First-principles data

- BaS2 (C2/c), (010) surface, 7.2 Å film: DFT-PBE electron affinity 2.41 eV
- beta-InSe, 2D sheet, 1-layer-thick film: r2SCAN+D3(BJ) theoretical band gap 2.04 eV; vs experimental value: bulk InSe (P63/mmc): band gap = 1.34 eV (12 K, photoluminescence)
- Al3As8Ga5 (P1), point defect As_Al^× (site 1 of 3), cell size N_atoms = 32: HSE06@PBE theoretical widest gap near the Fermi level 0.472 eV, theoretical gap between filled and empty levels 0.472 eV
- rock-salt ScN (Fm-3m), (110) surface, 11.1 Å film: vdW-DF2 (remark: doubtful: it includes the strain energy of another functional's geometry) surface energy 2.75 J/m2
- B2 MnPd (Pm-3m), (110) surface, film thickness 13.0 Å: DFT-r2SCAN (remark: not the ground state) net moment 2.30 μB/atom
- alpha-Hf, (10-10) surface, film thickness 21.9 Å: WC (remark: doubtful: it includes the strain energy of another functional's geometry) surface energy 2.01 J/m2
- SnSiO4 (C2221), (110) surface, 10.2 Å film: DFT-PBEsol mean distance to the nearest neighbour 1.698 Å, distance between the film's outermost nuclei 7.846 Å, shortest distance between two atoms 1.604 Å
- La3O6Y (P3m1), point defect V_O^× (site 4 of 6), pure-element reservoirs, 30-atom supercell: rSCAN (remark: doubtful: it includes the strain energy of another functional's geometry) defect formation energy 6.96 eV
- Al6Ni5Pd (C2/m), (001) surface, film thickness 18.4 Å: DFT-PBEsol surface energy 1.80 J/m2
- WMoIn2As2 (C2/m), (100) surface, 14.0 Å film: DFT-PBE work function 4.06 eV
- CdS3Sn (R-3): DFT-PBE lowest optical phonon at the zone centre (negative if imaginary) 31.85 cm⁻¹
- CuO (P4_2/mmc), (101) surface, film thickness 10.3 Å: PW91 work function 5.56 eV; vs experimental value: CuO (tenorite, C2/c): work function = 5.3 eV
- Al4AsP3 (Amm2): DFT-PBEsol energy of formation -0.54 eV/atom
- covellite CuS (P63/mmc), neutral S vacancy (4-fold site), 36-atom cell, S-rich: DFT (LDA) (remark: doubtful: it includes the strain energy of another functional's geometry) defect formation energy 2.07 eV
- Mo4SSe3Te4 (P3m1), point defect Mo_Se^× (site 3 of 3), cell size N_atoms = 48: r2SCAN+rVV10 (remark: doubtful) largest spin moment on one atom 1.430 μB
- half-Heusler YNiBi (F-43m): PW91 (remark: doubtful: it includes the strain energy of another functional's geometry) energy of formation -0.72 eV/atom
- CsAlBr4 (Pnma), (001) surface, 5.1 Å film: HSE06@PBE electron affinity 1.99 eV
- MnTe3Zn2 (Cm): PBE0 theoretical widest gap near the Fermi level 3.120 eV, theoretical gap between filled and empty levels 3.120 eV, largest spin moment on one atom 4.442 μB
- CoGe2RuV2 (Pmn2_1), (100) surface, film thickness 3.8 Å: DFT-PBEsol surface energy 1.98 J/m2
- MoN4Ta2W (Cm), (010) surface, film thickness 7.6 Å: BLYP work function 3.38 eV
- GeHfSi3Ti2Zr (Pm): DFT-r2SCAN mean distance from Ti to its 7 nearest neighbours 2.687 Å, mean distance from Zr to its 7 nearest neighbours 2.746 Å
- Bi2SSeTe (R3m), 2D sheet, 2L: HSE06@PBE (remark: doubtful) ionization energy 5.95 eV
- Co7Ge6Sc4 (Im-3m): DFT (LDA) density of states within about 0.4 eV of the Fermi level 0.589 states/eV per atom
- C40 VSi2 (P6422), (0001) surface, 6.4 Å film: DFT-PBEsol net moment 0.29 μB/atom